Compound	Symmetry	System	measured	Theory	Remark	Result
C	-	sheet, +1% uniaxial strain in its plane, at right angles to a shortest lattice vector	-	PBE	doubtful: the k-mesh, or the interpolation on it, may be too coarse; without LO-TO splitting	highest zone-center phonon 1560 cm-1
L12 Ru₃Nb	-	-	-	PBEsol	-	density 11.52 g/cm³; mean distance to the nearest neighbour 2.723 Å; lattice constant a 3.851 Å; mean distance from the Ru site to its 12 nearest neighbours 2.723 Å
marcasite-type FeSe2	Pnnm	-	density = 7.134 g/cm³ (300 K), a = 4.801, b = 5.787, c = 3.586 Å (single crystal, on the paper's own axes)	PBEsol	-	density 7.402 g/cm³; mean distance to the nearest neighbour 2.334 Å; lattice constant a 4.731 Å; lattice constant b 5.703 Å; lattice constant c 3.555 Å; mean distance from the Se site to its 3 nearest neighbours 2.343 Å
Ti₂CaBaO₆	Imm2	-	-	rigid-ion Morse (force field)	doubtful	volume 12 Å³/atom
NiMnNa₂O₄	I-4m2	-2.4% biaxial strain in the (100) plane, other dimensions held	-	PBE	-	calculated band gap 0.0 eV
ZrSi5N8	Pm	-1.5% biaxial strain in the (010) plane	-	HSE06@PBE	-	calculated band gap 4.2 eV
La₂LiNaSe₄	P4/mmm	-	-	PET-OMAD-S (machine-learned potential)	-	formation energy -1.6 eV/atom
MgZn7S8	P3m1	-	-	PBE	-	lattice constant a 7.742 Å; lattice constant c 6.335 Å; density 3.729 g/cm³; mean distance to the nearest neighbour 2.363 Å; shortest distance from S to its first shell of neighbours 2.349 Å; longest distance from S to its first shell of neighbours 2.453 Å
Pb₂MnSr	P4/nmm	-	-	PBE	-	magnetic moment 0.0 μB/atom
PbSnO3	P4mm	-	PbSnO3 (Fd-3m): volume = 15.39 Å³/atom (diffraction)	MACE-MPA-0 (machine-learned potential)	-	volume 14 Å³/atom
LiGa2	P6/mmm	-	-	SevenNet-0 (machine-learned potential)	-	elastic constant C44 7.40 GPa; Poisson's ratio (Hill average) 0.392; longitudinal speed of sound in a polycrystal 3.345 km/s; transverse speed of sound in a polycrystal 1.408 km/s; elastic Debye temperature 184.7 K
marcasite-type RuSb2	Pnnm	+1% biaxial strain in the (001) plane	-	PBEsol	-	energy relative to the unstrained cell 4.245 meV/atom; mean in-plane stress, positive in tension 3.257 GPa